First-principles data

Calculations on KNa6VO6 (R-3m, no. 166) with r²SCAN yield a net magnetic moment of 0.00 μB/atom. With PET-OMAD-S (machine-learned potential), we obtain for CdS (cadmium sulfide) (P6_3mc, no. 186) (constrained to the CdSe lattice) a shear modulus (Hill average) of 19.19 GPa, a Young's modulus (Hill average) of 48.11 GPa, an elastic constant C11 of 59.35 GPa, an elastic constant C12 of 21.51 GPa, an elastic constant C13 of 16.36 GPa and an elastic constant C33 of 65.27 GPa. In the lab, unstrained CdS (P63mc) shows a C11 of 90.7 GPa and a C12 of 53.2 GPa. In the lab, unstrained CdS (hexagonal, P63mc) shows a shear modulus of 15 GPa (293 K, polycrystal average from single-crystal data), a Young's modulus of 42 GPa (293 K, polycrystal average from single-crystal data) and a C33 of 91.83 GPa (single crystal, 298 K). In the lab, unstrained CdS (wurtzite, P63mc) shows a C13 of 46.3 GPa. Calculations on Mg2ZnO3 (P-6m2, no. 187) (+1% equibiaxial strain in (0001)) with HSE06@PBE yield a calculated band gap of 3.62 eV. With LDA, we obtain for Ca2TiMnO6 (P4/mmm, no. 123) (remark: not the ground state) a net magnetic moment of 0.30 μB/atom. With GGA-PBEsol, we obtain for Ga5P4As (I-4, no. 82) a bulk modulus of 82 GPa. With AM05, we obtain for Sr2HfFeO6 (Fm-3m) (remark: doubtful: it includes the strain energy of another functional's geometry) a formation energy of -2.78 eV/atom. Calculations on SrCaAl2O6 (P4/mmm, no. 123) ([001] axis strained by +1.5%, remaining dimensions unchanged) with LDA (VWN) yield a density of states within about 0.2 eV of the Fermi level of 0.648 states/eV per atom. With HSE06@PBE, we obtain for HfZrO4 (HZO) (P2_1/c, no. 14) a calculated smallest direct gap of 5.703 eV. With rev-vdW-DF2, we obtain for CsGeBrI2 (P4/mmm, no. 123) (constrained to the CsGeClI2 lattice) a bulk modulus of 26 GPa. Calculations on CuGaTi2O6 (R3, no. 146) with SevenNet-0 (machine-learned potential) yield a shear modulus (Hill average) of 51.68 GPa, a Young's modulus (Hill average) of 140.2 GPa, an elastic constant C11 of 290.2 GPa, an elastic constant C12 of 167.8 GPa, an elastic constant C13 of 96.99 GPa and an elastic constant C33 of 211.1 GPa. With PBE+D3(BJ), we obtain for SnSi5C6 (R3, no. 146) a mean electron effective mass of 0.38 m_e. With AM05, we obtain for Li2TaNbO6 (R3, no. 146) (under biaxial strain of +2.4% in the (0001) plane, other dimensions fixed) a hole mass (harmonic mean over directions) of 2.169 m_e, an energy relative to the unstrained cell of 9.066 meV/atom and a mean in-plane stress, positive in tension of 5.267 GPa. Calculations on an atomically thin sheet of WMoS4 with Stillinger-Weber (force field) yield a mean in-plane Young's modulus of the sheet of 110.1 N/m. Calculations on TiSiO4 (titanium orthosilicate) (R3m, no. 160) with SevenNet-0 (machine-learned potential) yield a volume of 20.6 Å³/atom. With GGA-PBE, we obtain for rutile GeO2 (P42/mnm) (+1.6% uniaxial strain along [100], other dimensions held) a lowest optical phonon at the zone centre (negative if imaginary) of 157.1 cm⁻¹. Calculations on BaCo2CN (Fmmm) with MACE-MPA-0 (machine-learned potential) (remark: without LO-TO splitting) yield a highest zone-center phonon frequency of 683 cm-1.